DFT results

When Cu$_{2}$AuAl (F$\bar{4}$3m) is calculated with PET-MAD-S 1.6 (machine-learned potential), the volume is 13.7 Å^3/atom.
We ran PBE+D3(BJ) on ReSSe (P63mc) and found that its volume is 17.8 Å^3/atom.
We ran PBEsol+U on MnGeO$_{3}$ (R3c) (under an applied pressure of 5 GPa) (remark: not the ground state) and found that its volume is 9.9 Å^3/atom. When MnGeO3 (Pbca) at ambient pressure is measured, the volume is 12.07 Å³/atom (diffraction).
When Na$_{3}$Hg (Fm$\bar{3}$m) (under an applied pressure of 3 GPa) is calculated with PBEsol, the volume is 23.5 Å^3/atom.
We ran r2SCAN on BiNbO4 (Cmmm) and found that its volume is 14.1 Å^3/atom. Experiment gives BiNbO4 (P-1) a volume of 13.55 Å³/atom (diffraction).
When Ag$_{2}$Cu$_{3}$NiSn$_{2}$ (Pm) ((001) in-plane biaxial strain of -3.6%) is calculated with PET-OMat-S (machine-learned potential), the volume is 15.7 Å^3/atom.
When CdHg$_{3}$S$_{3}$Te (Pmm2) is calculated with PBEsol, the volume is 22.1 Å^3/atom.
We ran PBE on Ni3Ag3Sn2 (Pmm2) and found that its volume is 16.2 Å^3/atom.
When hexagonal ZrP (P6$_{3}$/mmc) is calculated with PBEsol, the volume is 18.1 Å^3/atom. Measurements on ZrP (Fm-3m) find a volume of 18.30 Å³/atom (diffraction).
We ran SevenNet-0 (machine-learned potential) on SbNbO$_{4}$ (Cmmm) and found that its volume is 13.9 Å^3/atom. In the lab, SbNbO4 (Pna21) shows a volume of 13.47 Å³/atom (diffraction).
When AgCu$_{2}$Sb (F$\bar{4}$3m) (under an applied pressure of 6 GPa) is calculated with r2SCAN, the volume is 15.7 Å^3/atom.
We ran CHGNet 0.3.0 (machine-learned potential) on Ni2GeSi (P21/m) (+1.2% uniaxial strain along [100]) and found that its volume is 12.9 Å^3/atom.
We ran SevenNet-0 (machine-learned potential) on Nb$_{2}$P$_{5}$ (Pnma) ((001) in-plane biaxial strain of +1%) and found that its volume is 16.3 Å^3/atom.
When NiPt (R-3m) (spins alternating (11-20) planes) is calculated with PBEsol, the volume is 13.0 Å^3/atom.
When RuCoNiAl$_{6}$ (P3m1) is calculated with PBE, the volume is 15.8 Å^3/atom.
We ran PBEsol on Mo$_{6}$NiS$_{8}$ (R$\bar{3}$) (under an applied pressure of 8 GPa) and found that its volume is 15.8 Å^3/atom.
When GeBi$_{2}$I$_{2}$ (R$\bar{3}$m) is calculated with r2SCAN+rVV10, the volume is 34.1 Å^3/atom.
When MoPdGe (P$\bar{6}$2m) ((10$\bar{1}$0) in-plane biaxial strain of -3%) is calculated with PET-OMat-S (machine-learned potential), the volume is 15.1 Å^3/atom.
When NbCu (R$\bar{3}$m) is calculated with PBE, the volume is 15.5 Å^3/atom.
We ran PBEsol on Li$_{3}$Ag$_{3}$Sn$_{2}$ (Pmm2) and found that its volume is 17.4 Å^3/atom.
We ran PBE on InGaP2 (P3m1) and found that its volume is 23.6 Å^3/atom.
When Ti5VC4 (P-3m1) is calculated with PBEsol, the volume is 11.7 Å^3/atom.
When CsCl-type AuLi (Pm$\bar{3}$m) is calculated with PET-OMat-S (machine-learned potential), the volume is 15.2 Å^3/atom.
When Hf$_{3}$TiN$_{4}$ (R$\bar{3}$m) ((10$\bar{1}$0) in-plane biaxial strain of +1.6%) is calculated with PBEsol, the volume is 11.2 Å^3/atom.
We ran PBE on Li$_{2}$BiSbS$_{4}$ (Pmma) (under an applied pressure of 0.5 GPa) and found that its volume is 20.9 Å^3/atom.
We ran MACE-MPA-0 (machine-learned potential) on tetragonal Nb$_{5}$Ge$_{3}$ ((001) in-plane biaxial strain of +2%) and found that its volume is 17.2 Å^3/atom.
We ran optB88-vdW on NiSi2 (Fm-3m) and found that its volume is 13.6 Å^3/atom. Experiment gives it a volume of 13.17 Å³/atom (diffraction).
We ran PET-OMat-S (machine-learned potential) on TiCoNiSi$_{3}$ (R3m) ((0001) in-plane biaxial strain of -1%) and found that its volume is 13.6 Å^3/atom.
When ZrTi5N6 (C2/m) (+1% uniaxial strain along [100]) is calculated with GFN1-xTB (tight binding), the volume is 9.3 Å^3/atom.
We ran PBEsol on ilmenite NaBiO3 (R-3) and found that its volume is 14.5 Å^3/atom. As measured, it has a volume of 14.30 Å³/atom (diffraction).
We ran PBEsol on ZrSi5Ge5C (Cm) and found that its volume is 19.8 Å^3/atom.
We ran PBE on trigonal Ti$_{2}$C (R$\bar{3}$m) and found that its volume is 13.2 Å^3/atom.